Relaxed structures from a DFT study of Er on Si's site in HfSiO4 (I41/amd)

They can include metastable forms and reference structures, such as a clean host or a free molecule. Learned potentials proposed many of the starting structures, and made any amorphous part.

A periodic cell (ErHf42O168Si41, charge +2, atomic moments summing to 0.8 μB), relaxed in r2SCAN with forces of up to 0.10 eV/Å left:
252
Lattice="-13.1625 0 5.9708 -6.5812 -13.1625 0 3.2906 3.2906 14.927" pbc="T T T"
O -4.547 -8.283 0.337
Si -3.295 -4.932 0.742
O -9.945 -12.73 1.834
O -3.31 -6.161 1.816
O -3.292 -3.726 1.831
O -7.276 -12.236 2.08
Er -5.588 -10.573 2.189
Si -6.582 -4.903 2.237
Hf -3.31 -1.648 2.242
O -5.4 -8.359 2.614
O -7.825 -8.158 2.615
O -1.202 -1.667 2.641
O -5.371 -1.634 2.66
O -7.752 -11.711 3.22
O -11.971 -11.508 3.336
O -7.794 -4.931 3.32
O -5.365 -4.936 3.315
Hf -9.946 -11.527 3.712
Si -6.637 -8.215 3.711
Hf -9.872 -4.934 3.741
Hf -3.296 -4.93 3.736
Si -6.586 -1.636 3.74
O -9.857 -9.453 4.114
O -9.882 -7.014 4.142
O -3.311 -7.037 4.128
O -3.287 -2.863 4.14
O -3.284 -0.435 4.135
O -9.879 -2.84 4.157
O -6.574 -9.559 4.634
O -13.182 -9.462 4.814
O -13.167 -7.037 4.817
O -6.56 -7.044 4.809
O -6.577 -2.859 4.811
O -6.591 -0.419 4.82
O -0.063 -0.479 4.873
Hf -13.172 -11.528 5.25
Si -9.86 -8.242 5.206
Hf -13.161 -4.972 5.209
Hf -6.584 -4.931 5.216
Si -9.883 -1.631 5.245
Si -3.283 -1.648 5.224
Hf -6.43 -11.6 5.295
O -8.615 -11.519 5.533
O -15.371 -11.51 5.606
O -11.076 -11.516 5.629
O -11.094 -4.94 5.644
O -8.658 -4.941 5.63
O -4.508 -4.941 5.624
O -2.077 -4.942 5.621
O -17.98 -11.559 6.134
O -15.263 -8.261 6.316
O -11.076 -8.258 6.289
O -4.514 -8.256 6.308
O -8.627 -8.248 6.27
O -8.657 -1.652 6.313
O -2.07 -1.67 6.306
O -11.094 -1.644 6.339
O -4.506 -1.635 6.294
Si -9.803 -11.517 6.662
Hf -13.147 -8.252 6.703
Hf -6.57 -8.227 6.737
Si -9.871 -4.949 6.715
Si -3.291 -4.934 6.702
Hf -6.577 -1.655 6.72
Si -16.466 -11.601 6.779
Hf -13.163 -1.806 6.756
O -13.187 -10.322 7.125
O -6.54 -10.297 7.129
O -13.165 -6.194 7.123
O -6.589 -6.161 7.114
O -13.156 -3.777 7.134
O -6.586 -3.729 7.11
O -6.601 0.432 7.125
O 0.054 0.425 7.168
O -9.805 -10.305 7.753
O -9.865 -6.176 7.78
O -3.292 -6.148 7.781
O -9.878 -3.736 7.799
O -3.293 -3.711 7.776
O -3.221 0.435 7.751
O -16.524 -10.343 7.858
O -9.754 0.381 7.866
Si -13.13 -11.528 8.222
Si -6.523 -11.502 8.232
Hf -16.387 -8.181 8.217
Hf -9.856 -8.242 8.193
Hf -3.272 -8.21 8.228
Si -13.165 -5.002 8.22
Si -6.591 -4.942 8.192
Hf -9.84 -1.677 8.24
Hf -3.277 -1.627 8.194
O -11.937 -8.26 8.607
O -14.364 -8.249 8.624
O -7.779 -8.229 8.608
O -5.348 -8.217 8.633
O -7.775 -1.669 8.619
O -11.959 -1.587 8.613
O -5.353 -1.619 8.61
O -1.198 -1.642 8.626
O -14.315 -11.515 9.332
O -11.888 -11.52 9.262
O -14.39 -4.973 9.277
O -11.946 -4.976 9.282
O -7.804 -4.939 9.276
O -5.371 -4.939 9.256
O -1.168 1.659 9.294
O 1.268 1.673 9.323
O -18.32 -11.854 9.656
Hf -9.819 -11.51 9.669
Si -13.139 -8.25 9.703
Si -6.572 -8.218 9.704
Hf -9.873 -4.965 9.699
Hf -3.296 -4.892 9.651
Si -13.161 -1.649 9.719
Si -6.561 -1.636 9.701
Si 0.015 -1.632 9.712
Hf -16.32 -11.624 9.92
O -16.461 -9.474 10.128
O -9.856 -9.447 10.094
O -9.873 -7.026 10.098
O -3.246 -6.963 10.123
O -9.889 -2.903 10.128
O -3.291 -2.818 10.086
O -3.272 -0.398 10.092
O -9.756 -0.501 10.177
O -13.143 -9.459 10.788
O -6.576 -9.43 10.79
O -13.157 -7.026 10.769
O -6.591 -6.999 10.774
O -13.137 -2.892 10.759
O -6.572 -2.852 10.77
O -6.567 -0.422 10.787
O 0.027 -0.416 10.793
Si -16.461 -8.249 11.199
Si -9.877 -8.236 11.18
Si -3.256 -8.172 11.204
Hf -13.157 -4.952 11.191
Hf -6.596 -4.921 11.167
Si -9.849 -1.715 11.239
Si -3.284 -1.608 11.177
Hf -6.501 1.641 11.219
Hf 0.026 1.655 11.216
O -4.523 -4.836 11.533
O -2.066 -4.811 11.529
O -11.093 -4.951 11.603
O -8.665 -4.948 11.602
O -4.466 1.664 11.602
O -2.043 1.66 11.601
O -15.148 -11.538 11.707
O 2.093 1.734 11.693
O -17.571 -11.498 11.815
O -4.509 -8.164 12.248
O -15.239 -8.23 12.271
O -11.091 -8.236 12.26
O -8.665 -8.224 12.263
O -11.078 -1.652 12.296
O -8.641 -1.694 12.318
O -4.499 -1.598 12.261
O -2.067 -1.606 12.259
Si -3.293 -4.801 12.571
Hf -13.159 -8.233 12.679
Hf -6.617 -8.228 12.671
Si -9.881 -4.938 12.685
Hf -13.156 -1.668 12.71
Hf -6.572 -1.638 12.693
Hf 0 -1.645 12.694
Si -3.253 1.678 12.681
Si -9.755 1.649 12.829
O -13.136 -10.3 13.126
O -6.604 -10.304 13.104
O -13.156 -6.161 13.088
O -6.576 -6.147 13.095
O -13.155 -3.73 13.086
O -6.633 -3.708 13.063
O -6.545 0.432 13.129
O 0.025 0.426 13.117
O -3.269 -6.04 13.582
O -3.312 -3.626 13.699
O -9.849 -10.278 13.767
O -9.887 -6.153 13.764
O -9.881 -3.725 13.772
O -3.27 0.467 13.765
O -16.339 -10.283 13.871
O -9.774 0.421 13.871
Hf -3.415 -8.032 14.094
Si -6.648 -4.911 14.146
Hf -9.874 -8.213 14.169
Si -13.16 -4.943 14.165
Hf -9.855 -1.649 14.216
Hf -3.288 -1.565 14.167
Si -6.559 1.648 14.21
Si 0.009 1.648 14.189
O -5.416 -8.334 14.541
O -14.367 -8.213 14.586
O -11.936 -8.222 14.584
O -7.818 -8.198 14.591
O -11.929 -1.647 14.61
O -7.786 -1.64 14.615
O -5.354 -1.638 14.601
O -1.216 -1.632 14.587
O -14.377 -4.931 15.233
O -5.436 -4.802 15.212
O -11.954 -4.932 15.258
O -7.837 -4.945 15.252
O -7.762 1.648 15.319
O -1.207 1.642 15.27
O 1.222 1.65 15.284
O -5.341 1.655 15.282
Hf -3.408 -4.804 15.494
Si -13.151 -8.219 15.652
Si -6.595 -8.237 15.662
O -3.714 -6.821 15.731
Hf -9.892 -4.932 15.67
Si -6.57 -1.633 15.686
Hf -3.284 1.674 15.678
Hf -9.835 1.669 15.766
O -16.414 -9.401 16.128
O -9.872 -9.431 16.092
O -9.884 -6.999 16.092
O -9.869 -2.856 16.101
O -3.278 -2.815 16.072
O -3.291 -0.391 16.093
O -9.868 -0.406 16.155
O -13.152 -7.004 16.738
O -6.552 -7.015 16.738
O -13.145 -9.425 16.753
O -13.15 -2.848 16.765
O -6.594 -2.845 16.771
O -6.571 -0.419 16.773
Hf -13.168 -4.911 17.144
Hf -6.607 -4.92 17.149
Si -9.877 -8.215 17.16
Si -9.871 -1.646 17.19
Hf -6.576 1.644 17.192
O -11.106 -4.943 17.587
O -8.667 -4.949 17.583
O -4.517 1.673 17.601
O -8.65 1.73 17.67
O -11.086 -8.222 18.25
O -15.224 -8.188 18.306
O -11.084 -1.665 18.274
O -8.658 -1.657 18.273
Hf -13.119 -8.221 18.572
Si -9.885 -4.955 18.656
Si -9.866 1.74 18.765
O -13.22 -6.185 19.074
O -13.18 -3.737 19.087
O -6.616 2.906 19.118
O -9.867 0.451 19.777
O -9.886 2.916 19.936
Si -13.196 -4.966 20.154
O -11.939 -1.654 20.578

A periodic cell (ErHf16O64Si15, charge +2, atomic moments summing to 0.8 μB), relaxed in r2SCAN with forces of up to 0.41 eV/Å left:
96
Lattice="6.5812 -6.5812 5.9708 6.5812 6.5812 5.9708 -6.5812 -6.5812 5.9708" pbc="T T T"
O -1.205 -1.633 2.613
O 1.225 -1.574 2.675
Hf 3.69 1.597 3.624
Si -0.017 -1.623 3.728
O 3.292 -2.868 4.128
O 3.405 -0.431 4.108
O 1.713 1.539 4.411
O -0.018 -2.867 4.777
O -0.074 -0.44 4.853
Hf 0.016 -4.936 5.186
Si 3.29 -1.64 5.192
O 4.486 -5.011 5.594
O -2.077 -4.932 5.644
O 2.088 -4.943 5.629
O 4.487 1.604 5.586
O -4.569 -4.96 5.677
O 2.059 -1.612 6.253
O 4.485 -1.61 6.279
Hf 6.54 -1.623 6.598
Si -3.299 -4.967 6.673
Si 3.317 -4.947 6.708
Hf -0.003 -1.665 6.703
Si 3.36 1.651 6.731
Hf 6.57 4.897 6.681
O 6.408 -3.612 6.858
O 6.675 -6.157 7.073
O 0.081 -6.146 7.067
O 0.09 -3.721 7.077
O 6.589 0.432 7.117
O 6.564 2.849 7.122
O 3.351 -6.156 7.789
O -3.377 -6.137 7.814
O -3.463 -3.792 7.823
O 3.354 -3.719 7.766
O 3.26 0.426 7.754
O 3.32 2.864 7.776
Si 0.217 -4.936 8.129
Hf -3.29 -8.273 8.195
Hf 3.296 -8.206 8.188
Hf 3.289 -1.665 8.182
Si 6.554 1.634 8.206
Er 7.278 -4.544 8.369
O -1.218 -8.131 8.547
O 1.228 -8.166 8.555
O 7.767 -1.922 8.622
O -1.22 -1.694 8.605
O 1.216 -1.662 8.595
O 5.344 -1.613 8.596
O -1.002 -4.922 9.207
O 1.37 -4.937 9.248
O 5.331 1.625 9.273
O 7.766 1.639 9.291
O 5.52 -4.941 9.406
Si 0.002 -8.164 9.615
Hf 3.414 -4.941 9.679
Si 0.005 -1.651 9.682
Si 6.539 -1.679 9.684
Hf 3.265 1.639 9.68
Hf 9.835 1.621 9.722
O 3.268 -9.457 10.102
O 3.321 -7.014 10.115
O 3.31 -2.87 10.101
O 9.974 -2.931 10.095
O 9.827 -0.489 10.075
O 3.261 -0.419 10.102
O -0.019 -9.406 10.626
O 0.001 -6.967 10.724
O 6.605 -0.453 10.742
O 0.009 -2.879 10.763
O 6.524 -2.911 10.762
O -0.008 -0.434 10.756
Hf -0.075 -11.461 11.141
Si 3.279 -8.239 11.185
Hf 0.089 -4.931 11.193
Si 9.884 -1.699 11.164
Si 3.278 -1.646 11.172
Hf 6.343 -4.968 11.361
O 2.042 -4.935 11.605
O 4.397 -4.955 11.671
O 8.498 -4.657 11.786
O 8.662 -1.699 12.232
O 4.479 -8.286 12.293
O 2.058 -8.226 12.26
O 2.065 -1.657 12.266
O 4.491 -1.622 12.254
O 11.095 -1.648 12.25
Si 3.187 -4.951 12.735
Hf 6.585 -1.636 12.652
O 6.524 -6.158 13.147
O 6.46 -3.701 13.151
O 3.206 -6.176 13.786
O 3.225 -3.734 13.789
Hf 3.293 -8.218 14.169
Si 6.542 -4.926 14.212
O 7.783 -4.916 15.246
O 5.317 -4.953 15.264

A periodic cell (ErHf16O64Si15, charge +3), relaxed in HSE06 with forces of up to 0.75 eV/Å left:
96
Lattice="6.5812 -6.5812 5.9708 6.5812 6.5812 5.9708 -6.5812 -6.5812 5.9708" pbc="T T T"
O -1.196 -1.567 2.598
O 1.193 -1.586 2.621
O 1.406 1.332 3.578
Si -0.011 -1.615 3.718
Hf 3.429 1.502 3.896
O 3.264 -2.934 4.139
O 3.354 -0.532 4.166
O -0.02 -2.862 4.757
O -0.073 -0.457 4.84
Hf 0 -4.92 5.226
Si 3.254 -1.735 5.224
O 4.427 -5.12 5.515
O -2.192 -4.968 5.578
O 2.038 -4.969 5.62
O 4.609 1.6 5.692
O 2.181 1.626 5.763
O -4.804 -4.957 6.116
O 2.048 -1.686 6.3
O 4.466 -1.666 6.295
Hf 6.468 -1.434 6.636
Si -3.279 -5.043 6.748
Si 3.268 -4.99 6.672
Hf -0.012 -1.642 6.705
Hf 6.583 4.803 6.737
Si 3.404 1.625 6.777
O 5.931 -3.925 6.971
O -0.028 -6.143 7.123
O -0.043 -3.717 7.108
O 6.643 0.484 7.099
O 6.618 2.85 7.122
O 3.272 -3.757 7.732
O -3.155 -6.217 7.829
O 3.274 -6.172 7.788
O -3.272 -3.779 7.817
O 3.375 0.408 7.834
O 3.412 2.846 7.826
O 5.793 -5.144 7.862
Er 7.72 -3.885 8.131
Hf -3.274 -8.281 8.201
Hf 3.277 -8.236 8.208
Si 0.006 -4.926 8.184
Hf 3.25 -1.685 8.209
Si 6.616 1.657 8.213
O -1.201 -8.268 8.606
O 1.212 -8.23 8.624
O 7.741 -1.695 8.567
O 5.357 -1.573 8.586
O -1.19 -1.582 8.672
O 1.205 -1.593 8.653
O 5.386 -4.827 9.102
O -1.154 -4.907 9.307
O 1.229 -4.917 9.251
O 5.406 1.628 9.274
O 7.812 1.624 9.272
Hf 3.358 1.622 9.639
Hf 9.852 1.601 9.647
Si -0.003 -8.22 9.682
Hf 3.261 -4.961 9.656
Si 6.529 -1.606 9.698
Si 0.024 -1.579 9.753
O 3.255 -9.49 10.135
O 3.259 -7.055 10.132
O 3.288 -2.861 10.074
O 9.822 -2.908 10.092
O 9.821 -0.489 10.067
O 3.234 -0.421 10.154
O 6.642 -2.929 10.616
O -0.013 -6.982 10.744
O -0.03 -9.396 10.815
O 0.026 -2.831 10.784
O 6.574 -0.439 10.788
O 0.008 -0.405 10.916
Hf -0.118 -11.468 11.019
Hf 0.083 -4.894 11.139
Si 3.246 -8.278 11.206
Hf 6.732 -4.993 11.201
Si 3.285 -1.669 11.186
Si 9.853 -1.693 11.175
O 4.573 -4.944 11.492
O 2.131 -4.936 11.572
O 4.522 -1.702 12.232
O 11.089 -1.671 12.235
O 2.018 -8.347 12.295
O 4.467 -8.26 12.291
O 2.081 -1.67 12.283
O 8.659 -1.674 12.272
Si 3.385 -4.941 12.609
Hf 6.584 -1.647 12.69
O 6.646 -6.151 13.099
O 6.657 -3.719 13.058
O 3.334 -6.161 13.695
O 3.339 -3.757 13.715
Si 6.65 -4.918 14.135
Hf 3.393 -8.171 14.18
O 5.398 -4.922 15.179
O 7.818 -4.91 15.286

A periodic cell (ErHf16O64Si15, charge +2, net moment 1 μB), relaxed in HSE06 with forces of up to 0.13 eV/Å left:
96
Lattice="6.5812 -6.5812 5.9708 6.5812 6.5812 5.9708 -6.5812 -6.5812 5.9708" pbc="T T T"
O -1.208 -1.659 2.634
O 1.183 -1.58 2.632
Si -0.014 -1.644 3.74
O 1.405 1.294 3.654
Hf 3.408 1.528 3.901
O 3.265 -2.917 4.133
O 3.331 -0.519 4.148
O 0 -2.888 4.776
O -0.088 -0.487 4.871
Hf 0.013 -4.931 5.22
Si 3.228 -1.712 5.216
O 4.458 -5.076 5.559
O -2.19 -4.939 5.596
O 2.058 -4.939 5.635
O 4.604 1.607 5.695
O 2.179 1.654 5.801
O -4.788 -4.982 6.089
O 2.029 -1.695 6.307
O 4.426 -1.588 6.278
Hf 6.462 -1.548 6.523
Si 3.291 -4.97 6.691
Hf -0.022 -1.643 6.745
Hf 6.572 4.809 6.743
Si -3.291 -5.023 6.757
O 6.159 -3.56 6.753
Si 3.413 1.633 6.794
O -0.035 -6.123 7.094
O -0.04 -3.708 7.118
O 6.643 0.444 7.099
O 6.622 2.84 7.131
O -3.173 -6.205 7.828
O 3.243 -6.165 7.789
O -3.348 -3.773 7.838
O 3.339 -3.752 7.767
O 3.428 2.855 7.839
O 3.37 0.42 7.85
O 5.873 -5.677 8.056
Er 7.583 -3.997 8.133
Hf -3.283 -8.263 8.191
Hf 3.283 -8.227 8.194
Si -0.003 -4.921 8.183
Hf 3.263 -1.669 8.211
Si 6.621 1.615 8.204
O -1.21 -8.177 8.528
O 1.219 -8.113 8.531
O 7.759 -1.779 8.572
O 5.333 -1.582 8.591
O -1.204 -1.567 8.683
O 1.2 -1.58 8.675
O 5.417 -5.164 9.161
O -1.169 -4.899 9.299
O 1.222 -4.913 9.25
O 5.413 1.612 9.283
O 7.821 1.613 9.275
Si 0.004 -8.114 9.575
Hf 3.24 -4.965 9.666
Si 6.527 -1.638 9.663
Hf 3.354 1.627 9.655
Hf 9.87 1.606 9.662
Si 0.009 -1.54 9.776
O 3.235 -9.48 10.128
O 3.279 -7.049 10.122
O 3.279 -2.868 10.081
O 9.877 -2.902 10.11
O 9.823 -0.475 10.075
O 3.228 -0.418 10.159
O 0.032 -9.344 10.581
O 6.585 -2.972 10.588
O -0.021 -6.938 10.694
O 0.012 -2.813 10.798
O 6.598 -0.465 10.761
O -0.006 -0.373 10.943
Hf -0.11 -11.337 11.081
Si 3.258 -8.268 11.2
Hf 6.736 -5.016 11.238
Hf 0.072 -4.889 11.162
Si 3.27 -1.669 11.183
Si 9.869 -1.681 11.175
O 4.563 -4.945 11.507
O 2.128 -4.938 11.576
O 4.513 -1.697 12.212
O 8.658 -1.698 12.241
O 2.037 -8.295 12.272
O 4.47 -8.282 12.297
O 2.072 -1.67 12.289
O 11.087 -1.644 12.259
Si 3.377 -4.942 12.624
Hf 6.583 -1.637 12.638
O 6.64 -6.138 13.125
O 6.651 -3.702 13.077
O 3.336 -6.161 13.707
O 3.333 -3.749 13.721
Hf 3.35 -8.189 14.181
Si 6.647 -4.899 14.166
O 5.39 -4.9 15.197
O 7.833 -4.902 15.288

A periodic cell (ErHf16O64Si15, charge +1), relaxed in HSE06 with forces of up to 0.25 eV/Å left:
96
Lattice="6.5812 -6.5812 5.9708 6.5812 6.5812 5.9708 -6.5812 -6.5812 5.9708" pbc="T T T"
O 1.216 -1.637 2.632
O -1.217 -1.508 2.684
Si 0.026 -1.617 3.725
Hf 3.17 1.644 3.724
O 3.304 -2.861 4.128
O 3.271 -0.43 4.146
O 0.007 -2.857 4.773
O 0.069 -0.434 4.848
Hf -0.015 -4.939 5.183
Si 3.3 -1.651 5.208
O -4.471 -4.963 5.59
O -2.084 -4.942 5.645
O 4.511 -4.924 5.61
O 2.06 -4.939 5.659
O 2.202 1.633 5.741
O 4.547 1.645 5.65
O 2.103 -1.69 6.305
O 4.51 -1.63 6.286
Hf 6.606 -1.657 6.625
Si -3.319 -4.939 6.711
Si 3.303 -4.944 6.657
Hf 0 -1.665 6.688
Hf 6.593 4.981 6.652
Si 3.419 1.638 6.784
O 6.663 -3.636 6.906
O 6.555 -6.2 6.951
O -0.085 -6.146 7.076
O -0.088 -3.729 7.076
O 6.588 0.438 7.128
O 6.596 2.858 7.127
O -3.353 -6.146 7.785
O 3.42 -6.112 7.801
O 3.447 -3.779 7.807
O -3.352 -3.72 7.772
O 3.385 0.417 7.828
O 3.372 2.853 7.831
Si -0.214 -4.937 8.132
Hf 3.299 -8.259 8.193
Hf -3.304 -8.203 8.189
Hf 3.305 -1.633 8.195
Si 6.61 1.649 8.202
Er 5.964 -4.84 8.332
O -1.219 -8.18 8.571
O 1.219 -8.129 8.563
O 5.381 -1.841 8.634
O -1.212 -1.689 8.573
O 1.225 -1.733 8.577
O 7.808 -1.636 8.609
O 1.01 -4.931 9.203
O -1.354 -4.935 9.25
O 5.401 1.644 9.289
O 7.828 1.637 9.272
O 7.699 -4.936 9.488
Si 0.003 -8.179 9.636
Hf 2.906 -4.955 9.576
Si 0.004 -1.688 9.647
Si 6.61 -1.68 9.69
Hf 3.324 1.633 9.737
Hf 9.902 1.648 9.685
O 3.302 -9.424 10.098
O 3.168 -6.998 10.076
O 3.209 -2.917 10.094
O 9.853 -2.861 10.108
O 3.321 -0.483 10.088
O 9.897 -0.427 10.095
O 4.862 -5.048 10.42
O 0.024 -9.413 10.652
O 0 -6.976 10.732
O 0 -2.891 10.739
O 0.018 -0.458 10.674
O 6.572 -0.448 10.742
O 6.614 -2.884 10.794
Hf 0.054 -11.52 11.184
Si 3.28 -8.203 11.161
Hf -0.075 -4.929 11.209
Si 3.285 -1.693 11.168
Si 9.881 -1.642 11.173
Hf 6.839 -4.942 11.378
O 2.119 -4.962 11.553
O 4.676 -4.65 11.78
O 4.509 -8.175 12.216
O 2.084 -1.671 12.247
O 4.501 -1.686 12.236
O 2.093 -8.196 12.252
O 11.083 -1.673 12.26
O 8.674 -1.611 12.258
Si 3.238 -4.921 12.7
Hf 6.576 -1.633 12.659
O 6.645 -6.158 13.156
O 6.718 -3.702 13.174
O 3.322 -6.147 13.716
O 3.279 -3.719 13.747
Hf 3.285 -8.242 14.153
Si 6.632 -4.933 14.224
O 5.383 -4.924 15.235
O 7.851 -4.961 15.267

A periodic cell (ErHf16O64Si15, net moment 1 μB), relaxed in HSE06 with forces of up to 0.20 eV/Å left:
96
Lattice="6.5812 -6.5812 5.9708 6.5812 6.5812 5.9708 -6.5812 -6.5812 5.9708" pbc="T T T"
O 1.213 -1.633 2.64
O -1.216 -1.528 2.67
Si 0.015 -1.623 3.725
Hf 3.167 1.645 3.739
O 3.314 -2.858 4.147
O 3.276 -0.431 4.147
O -0.007 -2.864 4.773
O 0.062 -0.452 4.853
Hf -0.019 -4.937 5.199
Si 3.302 -1.645 5.216
O -4.462 -4.966 5.574
O -2.079 -4.939 5.649
O 4.525 -4.923 5.64
O 2.068 -4.932 5.655
O 2.148 1.637 5.725
O 4.529 1.647 5.654
O 2.103 -1.69 6.307
O 4.514 -1.619 6.289
Hf 6.609 -1.639 6.611
Hf 6.596 4.967 6.641
Si -3.317 -4.938 6.711
Si 3.298 -4.943 6.68
Hf 0.004 -1.662 6.687
O 6.742 -3.596 6.829
Si 3.365 1.64 6.765
O 6.619 -6.23 6.885
O -0.06 -6.143 7.085
O -0.061 -3.73 7.088
O 6.587 0.443 7.13
O 6.591 2.86 7.13
O -3.351 -6.148 7.783
O 3.378 -6.129 7.792
O 3.429 -3.765 7.804
O -3.353 -3.718 7.77
O 3.357 0.42 7.821
O 3.345 2.856 7.824
Hf -3.311 -8.207 8.197
Hf 3.297 -8.244 8.2
Si -0.151 -4.937 8.159
Er 6.057 -4.842 8.243
Hf 3.305 -1.64 8.2
Si 6.598 1.652 8.207
O -1.226 -8.161 8.562
O 1.219 -8.129 8.56
O 5.385 -1.82 8.619
O -1.216 -1.697 8.571
O 1.228 -1.74 8.576
O 7.807 -1.639 8.617
O 1.073 -4.931 9.223
O -1.321 -4.933 9.258
O 5.382 1.646 9.284
O 7.795 1.641 9.303
O 7.731 -4.932 9.479
Si -0.004 -8.167 9.622
Si 0.003 -1.694 9.636
Hf 3.029 -4.95 9.66
Si 6.602 -1.673 9.69
Hf 3.319 1.637 9.726
Hf 9.875 1.648 9.708
O 3.307 -9.428 10.106
O 3.192 -7.006 10.094
O 5.001 -5.022 10.061
O 3.217 -2.893 10.103
O 9.862 -2.858 10.109
O 3.329 -0.469 10.092
O 9.903 -0.428 10.122
O -0.001 -9.409 10.614
O 0.012 -0.456 10.643
O -0.002 -6.974 10.73
O -0.004 -2.887 10.741
O 6.559 -0.437 10.741
O 6.614 -2.86 10.803
Hf 0.061 -11.514 11.141
Si 3.289 -8.207 11.172
Hf -0.065 -4.926 11.198
Si 3.288 -1.678 11.174
Si 9.882 -1.648 11.184
Hf 6.704 -4.946 11.333
O 2.11 -4.947 11.586
O 4.665 -4.846 12.02
O 4.508 -8.181 12.238
O 2.083 -1.664 12.247
O 4.497 -1.69 12.247
O 2.094 -8.183 12.252
O 11.087 -1.679 12.265
O 8.672 -1.619 12.261
Hf 6.577 -1.636 12.654
Si 3.219 -4.928 12.76
O 6.677 -6.175 13.161
O 6.697 -3.697 13.163
O 3.21 -6.152 13.8
O 3.178 -3.713 13.81
Hf 3.279 -8.24 14.164
Si 6.616 -4.935 14.201
O 5.363 -4.933 15.219
O 7.837 -4.945 15.254

A periodic cell (ErHf16O64Si15, charge -1), relaxed in HSE06 with forces of up to 0.13 eV/Å left:
96
Lattice="6.5812 -6.5812 5.9708 6.5812 6.5812 5.9708 -6.5812 -6.5812 5.9708" pbc="T T T"
O -1.21 -1.586 2.654
O 1.212 -1.586 2.654
Si 0.001 -1.631 3.724
Hf 3.311 1.644 3.836
O 3.294 -2.853 4.155
O 3.328 -0.436 4.154
O 0.001 -2.862 4.783
O -0.001 -0.448 4.835
Hf 0.001 -4.938 5.224
Si 3.297 -1.642 5.224
O -4.489 -4.939 5.613
O 4.491 -4.936 5.614
O -2.075 -4.937 5.664
O 2.077 -4.938 5.664
O 4.535 1.644 5.68
O 2.1 1.646 5.843
O 2.085 -1.643 6.292
O 4.502 -1.613 6.294
Hf 6.582 -1.627 6.612
Hf 6.582 4.913 6.612
Si -3.306 -4.938 6.724
Si 3.307 -4.937 6.724
Hf 0.001 -1.663 6.687
O 6.581 -6.302 6.762
O 6.587 -3.575 6.764
Si 3.355 1.644 6.802
O 0.001 -6.14 7.104
O 0.001 -3.735 7.104
O 6.582 0.436 7.151
O 6.583 2.85 7.152
O -3.35 -6.149 7.793
O 3.354 -6.149 7.794
O -3.351 -3.726 7.794
O 3.351 -3.726 7.794
O 3.382 0.421 7.856
O 3.383 2.866 7.857
Hf -3.304 -8.214 8.209
Hf 3.306 -8.214 8.209
Si 0 -4.938 8.194
Er 6.579 -4.94 8.209
Hf 3.305 -1.661 8.209
Si 6.582 1.643 8.225
O -1.222 -8.137 8.561
O 1.224 -8.137 8.562
O -1.222 -1.74 8.562
O 1.224 -1.74 8.561
O 5.371 -1.709 8.625
O 7.793 -1.706 8.625
O -1.207 -4.937 9.267
O 1.207 -4.938 9.267
O 5.379 1.643 9.314
O 7.784 1.643 9.315
Si 0 -8.164 9.616
Si 0.001 -1.712 9.616
O 5.217 -4.934 9.657
O 7.944 -4.942 9.653
Si 6.582 -1.663 9.694
Hf 3.307 1.644 9.731
Hf 9.857 1.644 9.731
Hf 3.27 -4.937 9.807
O 3.289 -9.434 10.126
O 3.257 -7.017 10.125
O 3.256 -2.858 10.125
O 9.906 -2.857 10.124
O 3.289 -0.441 10.126
O 9.877 -0.44 10.126
O -0.001 -9.42 10.575
O 0.002 -0.455 10.573
O 0 -6.985 10.738
O 0.001 -2.891 10.738
O 6.584 -2.847 10.805
O 6.581 -0.433 10.755
Hf 0.001 -11.519 11.083
Si 3.287 -8.223 11.195
Hf 0 -4.938 11.195
Si 3.287 -1.651 11.195
Si 9.878 -1.652 11.195
Hf 6.582 -4.938 11.306
O 2.048 -4.938 11.651
O 4.484 -4.938 11.817
O 2.081 -8.193 12.264
O 4.498 -8.225 12.264
O 2.081 -1.681 12.265
O 4.498 -1.65 12.263
O 11.084 -1.683 12.264
O 8.667 -1.649 12.264
Hf 6.582 -1.632 12.658
Si 3.227 -4.938 12.774
O 6.584 -6.176 13.143
O 6.582 -3.699 13.143
O 3.199 -6.16 13.828
O 3.199 -3.715 13.828
Hf 3.277 -8.242 14.18
Si 6.582 -4.937 14.18
O 5.343 -4.937 15.217
O 7.821 -4.936 15.217
